First-principles data

crystal	symmetry	case	lab value	functional	remark	result
TaTiN2	P-6	-	-	PET-OMat-S (machine-learned potential)	-	lowest optical phonon frequency at Γ (imaginary shown as negative) 149.6 cm^-1
BaSnS2	P21/c	+2% uniaxial strain along [010]	-	DFT-PBEsol	without LO-TO splitting	top zone-centre optical mode 274 cm^-1
ZrWS4	P2/m	-	-	rev-vdW-DF2	-	electronic DOS in a window of about ±0.2 eV centered on the Fermi energy 0.536 states/eV per atom
antiperovskite Ti3AlN	-	+3% uniaxial strain along [110]	-	DFT-PBEsol	-	mass per unit volume 4.461 g/cm3; average nearest-neighbor distance 2.205 angstrom; shortest Al–X distance (X in the first shell) 2.861 angstrom; longest Al–neighbour distance in the first coordination sphere 2.976 angstrom; ⟨ε⊥⟩ -1.100 %
ZrSnSe4	I-4	+4.5% biaxial strain in the (110) plane, other dimensions held	-	HSE06@PBE	-	calculated Eg 1.7 eV
LaLuTi2O6	I-42m	on the lattice of LaLuAl2O6	-	DFT-PBEsol	-	electronic DOS in a window of about ±0.2 eV centered on the Fermi energy 0.486 states/eV per atom
Zn5Ge	R32	+1.5% biaxial strain in the (0001) plane	-	PET-OMat-S (machine-learned potential)	doubtful: it relaxed to a cell whose proportions differ from the given one's by over 8%	mean atomic volume 17 Å³ per atom
B2 ZrCu	-	-	-	DFT-PBEsol	-	electronic DOS in a window of about ±0.2 eV centered on the Fermi energy 1.404 states/eV per atom; mean Fermi velocity ⟨vF⟩ 2.922 10⁵ m/s
CdMnS2	P-3m1	-	-	DFT-r2SCAN	not the ground state	CBM effective mass 0.71 m₀
TiCo2Cu	P3m1	-	-	PW91	-	net magnetic moment μ 0.8 Bohr magnetons per atom
YNiSb	F-43m	-	-	DFT-PBE	-	calculated Eg 0.3 eV
PdNi2	Immm	-0.75% uniaxial strain along [001]	-	WC	-	electronic DOS in a window of about ±0.2 eV centered on the Fermi energy 1.698 states/eV per atom; mean Fermi velocity ⟨vF⟩ 2.353 10⁵ m/s; spin polarization P close to the Fermi level -82.48 %; largest single-site spin moment (m_max) 0.770 μB
6H-SiC	P63mc	started as P63mc	band gap = 2.9 eV (6H, 300 K, indirect)	DFT-PBE	-	calculated Eg 2.0 eV
Cs2NaLaCl6	P4/mmm	P4/mmm order with 33% unlike pairs	-	PET-OMAD-S+D3(BJ) (machine-learned potential)	-	mean atomic volume 32 Å³ per atom
AlBN2	P3m1	-	-	GW (G0W0@PBEsol)	-	calculated Eg^dir 6.351 eV
KMnI3	P63/mmc	-	-	TPSS	doubtful	CBM effective mass 1.42 m₀
Ti4PtNi3Si4	Pm	+1.2% biaxial strain in the (001) plane	-	r²SCAN+rVV10	-	calculated Eg 0.0 eV
GaSbO4	P3121	-	-	DFT-PBE	-	calculated Eg^dir 2.185 eV
AgInAu2Sn	P3m1	+1.2% biaxial strain in the (10-10) plane	-	DFT-PBE	-	electronic DOS in a window of about ±0.2 eV centered on the Fermi energy 0.357 states/eV per atom; mean biaxial stress (tension positive) 0.390 GPa
CaGaGeH	P3m1	+2% biaxial strain in the (0001) plane	-	HSE06@PBE	-	calculated Eg^dir 0.890 eV
HfTi2NiSi4	Pm	-1.5% uniaxial strain along [001], other dimensions held	-	DFT-PBEsol	-	calculated Eg 0.0 eV
cubic WO3	-	+2% biaxial strain in the (001) plane	unstrained WO3 (P21/c): volume = 13.22 Å³/atom (diffraction)	DFT-PBEsol	-	mean atomic volume 14 Å³ per atom
ZnSbS	Pnma	-	-	PET-OMat-S (machine-learned potential)	-	enthalpy of formation -0.3 eV per atom
Hf2GeSiTe2	P-4m2	-	-	DFT-PBEsol	-	mean atomic volume 21 Å³ per atom
TaNb4C5	P-6m2	-	-	PET-OMAD-S (machine-learned potential)	-	Voigt–Reuss–Hill shear modulus 114.8 GPa; Hill-averaged Young's modulus 300.5 GPa; C11 428.3 GPa; C12 148.7 GPa; C13 158.2 GPa; C33 606.7 GPa
AlGaP2	P-4m2	-	-	GFN1-xTB (tight binding)	-	mean atomic volume 22 Å³ per atom
MoTiN2	P4/mmm	-	-	DFT-r2SCAN	-	C13 164.9 GPa; C33 602.9 GPa; C44 103.5 GPa; ν_VRH 0.329; polycrystalline P-wave velocity 8.213 km/s; polycrystalline transverse sound velocity 4.149 km/s
YSc5N6	P-3m1	-1.2% biaxial strain in the (0001) plane	-	DFT-PBEsol	-	electronic DOS in a window of about ±0.4 eV centered on the Fermi energy 0.044 states/eV per atom; strain energy 5.197 meV atom⁻¹; mean biaxial stress (tension positive) -5.810 GPa
monoclinic NiWO4	-	+3% uniaxial strain along [100]	unstrained NiWO4 (monoclinic wolframite, P2/c): band gap = 3.0 eV (powder, 300 K, optical absorption)	B3LYP	not the ground state	calculated Eg 3.6 eV
CuNi2O3	C2/m	-	-	SevenNet-l3i5 (machine-learned potential)	-	lowest optical phonon frequency at Γ (imaginary shown as negative) 112.5 cm^-1
CaScGaC2	P-4m2	-	-	DFT-PBEsol	-	calculated Eg 0.3 eV
BaSnZr2O6	Pmm2	-	-	SevenNet-l3i5 (machine-learned potential)	-	enthalpy of formation -2.8 eV per atom